Simulation summary

LuTiO3 [Pnma]
functional: r2SCAN+U
ρ_calc: 7.97 g/cc
energy above the lowest-energy combination of other phases: -10 meV per atom

Ti3C2Sb [P63/mmc]
functional: DFT (r2SCAN)
ρ_calc: 6.04 g/cc
energy above the lowest-energy combination of other phases: -9 meV per atom
energy of cohesion: 6.16 eV/atom
total DOS at the Fermi energy: 0.40 per eV per atom

Mo4N3 [Imm2]
functional: DFT (r2SCAN)
net spin moment: 0.00 μB per atom

zinc aluminate spinel
functional: r2SCAN+U
shear modulus μ: 110 GPa
E-modulus: 282 GPa
measured: shear modulus = 95.1 GPa (gahnite, Voigt-Reuss-Hill average, Brillouin scattering), Young's modulus = 230 GPa (ceramic)

cubic boron arsenide
functional: r2SCAN+U+rVV10
cell volume per atom: 13.6 Å3/atom
measured: volume = 13.63 Å³/atom (diffraction)

TaNbC2 [R-3m]
functional: DFT (r2SCAN)
r.m.s. velocity on the Fermi surface: 8.31 10⁵ m/s
unscreened plasma frequency along a: 7.41 eV
plasma frequency along the b axis: 7.41 eV
ω_p,c: 6.71 eV

V3Au2 [I4/mmm]
functional: DFT (r2SCAN)
ρ_calc: 11.95 g/cc
energy above the lowest-energy combination of other phases: 16 meV per atom
energy of cohesion: 4.27 eV/atom
total DOS at the Fermi energy: 0.68 per eV per atom

Ba2Ag2Sn [Immm]
functional: DFT (r2SCAN)
theoretical energy band gap: 0.00 eV